Calculated properties

| crystal | space group | system | method | remark | result | experimental value |
|---|---|---|---|---|---|---|
| tetragonal BaSrF₄ | No. 123 | - | r2SCAN meta-GGA | doubtful: it includes the strain energy of another functional's geometry | formation energy -4.19 eV per atom | - |
| monoclinic Bi₂Al₂Li₃ | No. 12 | - | DFT (PBEsol) | - | density 5.146 g/cm³; mean distance to the nearest neighbour 2.808 Å; lattice constant a 16.50 Å; lattice constant b 4.521 Å; lattice constant c 4.377 Å; β of the conventional cell 103.2 ° | - |
| tetragonal SnSi₃ | No. 115 | under +3.6% shear between [100] and [001] | MS2 | - | calculated band gap 0.45 eV | - |
| monoclinic NbHfN₂ | No. 8 | (001) plane strained biaxially by +1% | DFT (PBEsol) | - | volume 11.1 Å³ per atom | - |
| tetragonal CuO | No. 131 | - | DFT (PBEsol) | - | elastic constant C13 142.9 GPa; elastic constant C33 372.4 GPa; elastic constant C44 9.56 GPa; Poisson's ratio (Hill average) 0.432; longitudinal speed of sound in a polycrystal 5.621 km/s; transverse speed of sound in a polycrystal 1.946 km/s | CuO (C2/c): Poisson's ratio = 0.31 (polycrystal, measured elastic data extrapolated to full density) |
| hexagonal HgS | No. 186 | - | PBEsol+SOC | doubtful: it includes the strain energy of another functional's geometry | formation energy -0.19 eV per atom | HgS (P3121): formation enthalpy = -58.2 kJ/mol (298 K, red form) |
| rhombohedral Bi₅GaIn₄ | No. 160 | using the In₄GaSb₅ cell parameters | DFT (PBE) | doubtful | density of states within about 0.2 eV of the Fermi level 0.094 states/eV per atom | - |
| zinc-blende SiGe | - | - | r2SCAN meta-GGA | - | volume 21.4 Å³ per atom | - |
| TiTaO4 | I-4m2 | - | LAK | - | density of states within about 0.2 eV of the Fermi level 0.333 states/eV per atom; spin polarisation near the Fermi level 80.35 %; largest spin moment on one atom 0.701 μB | - |
| WSTe | - | sheet | WC | doubtful | ionization potential 4.40 eV | - |
| tetragonal Hf₂N | No. 136 | - | r2SCAN meta-GGA | - | lowest optical phonon at the zone centre (negative if imaginary) 21.39 cm⁻¹ | - |
| tetragonal CdTeMoO₆ | No. 113 | (001) plane strained biaxially by -1% | PBE+D3(BJ) | - | strain normal to the (001) plane 0.768 % | - |
| LiCaAlP2 | Pmmm | -2.25% biaxial strain in the (001) plane | DFT-LDA | - | calculated band gap 0.00 eV | - |
| InPS4 | I-4 | +0.75% biaxial strain in the (100) plane | DFT (PBEsol) | - | volume 24.1 Å³ per atom | unstrained InPS4 (I-4): volume = 23.87 Å³/atom (diffraction) |
| PbTi2HfO6 | P4/mmm | - | DFT (PBE) | - | density 8.130 g/cm³; mean distance to the nearest neighbour 2.096 Å; lattice constant a 3.805 Å; lattice constant c 8.146 Å; mean distance from the Hf site to its 12 nearest neighbours 2.508 Å | - |
| trigonal AlBN₂ | No. 164 | under an applied pressure of 3 GPa | PBEsol+D3 | - | mean electron effective mass 0.62 electron masses | - |